Calculated properties

Formula & Symmetry & System & experimental value & Method & Volume [Å³ per atom] \\
\hline
monoclinic Hf₅NbC₆ & C2/m & +2.4% (001) biaxial strain & - & DFT (PBE) & 12.7 \\
trigonal WSnTe₄ & P3m1 & pressurized to 3 GPa & - & rev-vdW-DF2 & 26.4 \\
Ga3AlN4 & Pm & Pm order with 38% unlike pairs & - & GFN1-xTB (tight binding) & 12.8 \\
orthorhombic HfGe₂SiO₈ & Cmmm & +1.2% strain applied along the [010] axis & - & DFT (PBEsol) & 9.8 \\
orthorhombic Ti₁₀Ge₅Si & Amm2 & - & - & DFT (PBEsol) & 15.6 \\
monoclinic Sr₂CoVO₆ & Cm & - & - & PBE+U & 12.0 \\
orthorhombic HfZrMo₂Si₂ & Pmc2₁ & -0.8% (001) biaxial strain & - & PET-OMat-S (machine-learned potential) & 16.6 \\
cubic CsPbBr₃ & - & - & volume 40.45 Å³/atom (diffraction) & AM05 & 42.2 \\
rhombohedral PbB₂GeO₆ & R3̄ & -1.5% (0001) biaxial strain & - & CHGNet 0.3.0 (machine-learned potential) & 11.4 \\
trigonal Rh₃Co₇ & P3m1 & - & - & DFT (PBEsol) & 11.5 \\
GeSi2N4 & P21/m & +0.8% biaxial strain in the (001) plane & - & PET-MAD-S 1.6 (machine-learned potential) & 11.1 \\
orthorhombic In₆P₅As & C222 & +1.2% (001) biaxial strain & - & GFN1-xTB (tight binding) & 27.1 \\